- AlCu2Co in R3m: HSE06 (remark: doubtful: it includes the strain energy of another functional's geometry) E_f -0.03 eV/atom
- NbKO3 in R-3: MACE-MPA-0 (machine-learned potential) E_f -2.60 eV/atom [lab value: NbKO3 (orthorhombic perovskite, Amm2): formation enthalpy = -1336 kJ/mol (powder, 298 K, oxide melt solution calorimetry with thermochemical cycle)]
- Al2Au5Mg in Cmmm: PBEsol (remark: doubtful: it relaxed to a cell whose proportions differ from the given one's by over 8%) E_f -0.37 eV/atom
- Ag3Mg in P6_3/mmc: r²SCAN E_f -0.12 eV/atom
- ordered Cs0.4Li0.6At in C2/m: PBEsol E_f -1.31 eV/atom
- AsSeCl in P6_3mc, atomically thin sheet, 1-layer slab: r²SCAN+D4 E_f -0.37 eV/atom
- Pb3Sn5Ca4Eu2 in C2: MACE-MPA-0 (machine-learned potential) E_f -0.49 eV/atom
- PdRbCsSe2 in C2/m: SevenNet-l3i5+D3(BJ) (machine-learned potential) E_f -0.90 eV/atom
- ordered In0.5Al0.5P0.25Sb0.75 in Cm: PET-MAD-S 1.6 (machine-learned potential) E_f -0.28 eV/atom
- BaCaAg2Zn2 in P-3m1: r²SCAN E_f -0.27 eV/atom
- FeNbP in Pnma: OFR2 (remark: doubtful: it includes the strain energy of another functional's geometry) E_f -0.88 eV/atom
- Mg6Pt5Ag in P2/m: HSE06 (remark: doubtful: it includes the strain energy of another functional's geometry) E_f -0.86 eV/atom
- Au4MnY in P4/mmm: HSE06 (remark: doubtful: it includes the strain energy of another functional's geometry) E_f -0.57 eV/atom
- Mn8Ta3Hf in P3m1: HSE06 (remark: doubtful) E_f 0.35 eV/atom
- NiCoRu in C2/m: MACE-MPA-0 (machine-learned potential) E_f 0.15 eV/atom
- Sn2Al2GaRhSc3 in Amm2: r²SCAN+rVV10 E_f -0.77 eV/atom